Simulation summary

We ran PET-MAD-S 1.6 (machine-learned potential) on Hg<sub>2</sub>Sb<sub>2</sub>Te<sub>5</sub> (#156) (P3m1 order with 43% unlike pairs) and found that its atomic volume is 31.9 Å^3/atom. When palladium disulfide (#194) is calculated with SCAN, the calculated bandgap is 0.00 eV. In the lab, PdS2 (Pbca) shows a band gap of 0.7 eV. We ran vdW-DF on cubic strontium titanate (+2% uniaxial strain along [001]) (remark: doubtful) and found that its harmonic mean of the directional hole effective masses is 1.259 m₀. We ran PBEsol+D3 on an atomically thin sheet of Bi<sub>2</sub>InSbTe<sub>6</sub> (remark: doubtful) and found that its E<sub>vac</sub> − E<sub>CBM</sub> is 4.62 eV.